crystal & space group & system & lab value & method & remark & RPBE equilibrium volume [Å³/atom] & formation energy computed using the RPBE functional [eV atom⁻¹] \\
\hline
trigonal MgO$_{9}$Sr$_{3}$V$_{2}$ & #164 & compare: mixture & - & RPBE & - & 12.36 & -2.541 \\
ScCu2GeSi & P4/nmm & compare: mixture & - & RPBE & - & 15.83 & -0.407 \\
orthorhombic AlO$_{4}$P & #63 & compare: structure & AlO4P (P3121): volume 12.89 Å³/atom (diffraction); AlO4P (P3221): formation enthalpy -1734 kJ/mol (298.15 K, HF solution calorimetry of Juza et al.) & RPBE & - & 10.39 & -2.336 \\
PtTl & P6/mmm & compare: structure & - & RPBE & - & 23.32 & -0.090 \\
tetragonal BiDy$_{5}$Pd$_{2}$ & #140 & compare: mixture & - & RPBE & 4f levels left out & 27.23 & -0.686 \\
tetragonal BeCaO$_{2}$ & #122 & compare: mixture & - & RPBE & - & 10.82 & -2.488 \\
rhombohedral BaNa$_{4}$O$_{3}$ & #148 & compare: mixture & - & RPBE & - & 17.42 & -1.362 \\
orthorhombic H$_{2}$NaO$_{4}$V & #43 & compare: mixture & - & RPBE & - & 12.81 & -1.707 \\
orthorhombic Al$_{13}$Hf$_{2}$Ti$_{5}$ & #47 & compare: mixture & - & RPBE & - & 16.92 & -0.407 \\
tetragonal B$_{4}$Co$_{4}$La & #86 & compare: mixture & - & RPBE & - & 10.91 & -0.423 \\
LuRe2BC & Cmcm & compare: mixture & - & RPBE & - & 13.50 & -0.351 \\
tetragonal Pt$_{5}$Si$_{2}$ & #140 & compare: mixture & - & RPBE & - & 15.29 & -0.556 \\
orthorhombic Ni$_{2}$Si & #62 & compare: mixture & volume 10.92 Å³/atom (diffraction), formation enthalpy -34.1 kcal/mol (orthorhombic, 298 K) & RPBE & - & 11.31 & -0.515 \\
monoclinic CLaO & #12 & compare: mixture & formation enthalpy -1339 kJ/mol for La2O2C2 (CO equilibrium pressure over La2O3 + C) & RPBE & - & 18.04 & -1.835 \\
tetragonal ITe$_{2}$ & #129 & compare: structure & ITe2 (Pnma): volume 35.98 Å³/atom (diffraction) & RPBE & - & 46.24 & 0.006 \\
orthorhombic Ac$_{3}$Au$_{2}$Si$_{2}$ & #71 & compare: mixture & - & RPBE & - & 29.02 & -0.713 \\
orthorhombic Ir$_{2}$Si & #62 & compare: mixture & - & RPBE & - & 13.91 & -0.452 \\